compound; space group; case; experiment; theory; remark; result
NbSi2; Cmcm; -1.2% biaxial strain in the (001) plane; unstrained NbSi2 (P6222): volume 14.60 Å³/atom (diffraction); PBEsol; -; volume 14.5 Å³/atom
SrTa₂O₆; C2/m, monoclinic; sheared by +1.2% between the [100] and [010] axes; -; r2SCAN; -; "lowest optical phonon at the zone centre (negative if imaginary) 105.7 cm⁻¹; mean electronic relative permittivity 3.613; long-wavelength refractive index (mean over directions) 1.901"
Ga₃P₂Sb; I-4m2, tetragonal; 3 GPa; Ga3P2Sb (alloy, F-43m): band gap 1.7 eV (film, spectroscopic ellipsometry); HSE06; -; calculated band gap 1.35 eV
Na₃Sr₃AsSb₂; P-62m, hexagonal; -; -; rVV10; without LO-TO splitting; top optical phonon 195 cm-1
CaRuN; P4₂/mmc, tetragonal; -; -; r2SCAN; -; volume 15.8 Å³/atom
Y₆WO₁₂; R-3, rhombohedral; -; -; SG4; -; "mean electronic relative permittivity 4.579; long-wavelength refractive index (mean over directions) 2.140; birefringence (extraordinary less ordinary index) -0.057"
ordered Ba₀.₂Sr₀.₈Te; C2/m, monoclinic; -; -; PBEsol; -; "hole mass (harmonic mean over directions) 0.336 m_e; highest zone-centre vibration of the computed cell 134.9 cm⁻¹"
BeGeSb₂; I-42d, tetragonal; -; -; r2SCAN; -; energy of formation 0.01 eV/atom
ordered HgSe₀.₁₂₅Te₀.₈₇₅; P3m1, trigonal; -; -; r²SCAN0; -; calculated smallest direct gap 0.513 eV
WPd₃; I4/mmm, tetragonal; 5 GPa; -; PBEsol; -; lowest optical phonon at the zone centre (negative if imaginary) 131.3 cm⁻¹
Cd₂HgS₂Te; I-4m2, tetragonal; -; -; r²SCAN+rVV10; -; hole mass (harmonic mean over directions) 0.177 m_e
Ti₃P; Pm-3n, cubic; -; -; PBEsol; -; energy of formation -0.67 eV/atom
CaRh₂TlSi; I4mm, tetragonal; 5 GPa; -; HSE06; without LO-TO splitting; top optical phonon 399 cm-1
HfSnO₄; Cmmm, orthorhombic; 2.5 GPa; -; PBEsol; -; "lowest optical phonon at the zone centre (negative if imaginary) 104.7 cm⁻¹; mean lattice thermal conductivity at 300 K 30.13 W/(m K); mean lattice thermal conductivity at 300 K with a single isotope of each element 30.66 W/(m K)"
CdLuNO; Pmma, orthorhombic; in the MgLuNO lattice; -; r²SCAN+D4; doubtful; "mean electronic relative permittivity 5.497; long-wavelength refractive index (mean over directions) 2.345"
cubic inverse perovskite Sr₃SiO; -; -; Sr3SiO (Pnma): volume 25.54 Å³/atom (diffraction); HSE06; -; volume 25.5 Å³/atom
La2PdIrMg4; Amm2; -; -; BEEF-vdW; -; density of states within about 0.2 eV of the Fermi level 0.607 states/eV per atom
Ta₂WMo₂; I4mm, tetragonal; -; -; PET-OMat-S (machine-learned potential); -; "elastic constant C44 71.14 GPa; Poisson's ratio (Hill average) 0.340; longitudinal speed of sound in a polycrystal 4.894 km/s; transverse speed of sound in a polycrystal 2.410 km/s; elastic Debye temperature 315.1 K"
Ag2CdSnSe2Te2; Fmm2; -; -; r2SCAN; -; "lattice constant a 8.711 Å; lattice constant b 8.962 Å; lattice constant c 12.67 Å; density 5.776 g/cm³; mean distance to the nearest neighbour 2.666 Å"
NbCo₃Si₄; R3, rhombohedral; -; -; PBEsol; -; lowest optical phonon at the zone centre (negative if imaginary) 118.0 cm⁻¹
Y₂Au₃Si; R-3m, rhombohedral; -; -; PET-OMat-S (machine-learned potential); -; lowest optical phonon at the zone centre (negative if imaginary) -30.33 cm⁻¹
TiPtS3Se; P3m1; -0.8% biaxial strain in the (0001) plane; -; HSE06+D3(BJ); -; calculated smallest direct gap 0.869 eV
Ir₄Mg₄AlB; C2/m, monoclinic; -; -; PET-OMAD-S (machine-learned potential); -; energy of formation -0.45 eV/atom
ZnAlBO₄; I-4, tetragonal; 12 GPa; -; r2SCAN; -; volume 9.4 Å³/atom